orthorhombic Br1 Cl2 Cs1 Sr1 in Cmcm / r2SCAN+rVV10 / volume 34.5 Å3/atom
hexagonal Mo3 Na1 Te3 in P6_3/m / r2SCAN+rVV10 / volume 24.4 Å3/atom
tetragonal Ca1 N2 Si1 in P4_12_12 / DFT (r2SCAN) / volume 12.4 Å3/atom; vs expt.: Ca1 N2 Si1 (Pbca): volume 12.11 Å³/atom (150 K, diffraction)
cubic Cu1 Na1 Te1 in F-43m / r2SCAN+rVV10 / volume 21.3 Å3/atom; vs expt.: Cu1 Na1 Te1 (P4/nmm): volume 22.73 Å³/atom (diffraction)
rhombohedral Cr1 Ni1 S2 in R3m / r2SCAN+rVV10 / volume 15.4 Å3/atom
monoclinic Np2 Si4 Zr3 in P2_1/c / DFT (r2SCAN) / volume 20.4 Å3/atom
orthorhombic Cr1 Gd1 O3 in Pnma / PBE+U / volume 11.5 Å3/atom; vs expt.: volume 11.13 Å³/atom (diffraction)
rhombohedral Ba1 Cd6 Mg2 in R-3m / DFT (r2SCAN) / volume 25.3 Å3/atom
tetragonal La1 Rh2 Si1 Sn1 in P4/nmm / DFT (r2SCAN) / volume 19.4 Å3/atom
monoclinic La1 O6 Ta1 Ti1 in C2/c / DFT (PBE) / volume 13.8 Å3/atom
tetragonal Cs2 F4 Mg1 in I4/mmm / r2SCAN0 / volume 18.1 Å3/atom
CoICl in I212121 / r2SCAN+U+rVV10 / volume 31.3 Å3/atom
tetragonal Ba1 O6 Sr5 in P4/mmm / hybrid DFT (HSE06) / volume 17.9 Å3/atom
cubic Ca1 Cs2 F6 Mg1 in Fm-3m / hybrid DFT (HSE06) / volume 16.6 Å3/atom
Hg2S in Pnma / r2SCAN+rVV10 / volume 25.5 Å3/atom
tetragonal Cl11 Cs3 Si2 in P-42m / r2SCAN+rVV10 / volume 32.6 Å3/atom
hexagonal Ni1 P1 Pa1 in P-6m2 / DFT (r2SCAN) / volume 16.7 Å3/atom
rhombohedral O12 Tl6 U1 in R-3 / DFT (r2SCAN) / volume 14.2 Å3/atom
orthorhombic Ba1 Mn1 O2 in Cmcm / DFT (r2SCAN) / volume 15.7 Å3/atom
trigonal Cl6 K3 N1 in P3 / DFT (r2SCAN) / volume 38.4 Å3/atom
tetragonal N6 Th3 Ti2 in I4/mmm / DFT (r2SCAN) / volume 13.9 Å3/atom
orthorhombic Be1 Li2 O4 Si1 in C222_1 / DFT (PBE) / volume 9.3 Å3/atom; vs expt.: Be1 Li2 O4 Si1 (Pc): volume 8.88 Å³/atom (diffraction)
rhombohedral B2 Co1 O6 Sr1 in R-3 / r2SCAN+U / volume 10.7 Å3/atom
VC in P63/mmc / DFT (PBE) / volume 9.1 Å3/atom; vs expt.: VC (Fm-3m): volume 9.14 Å³/atom (diffraction)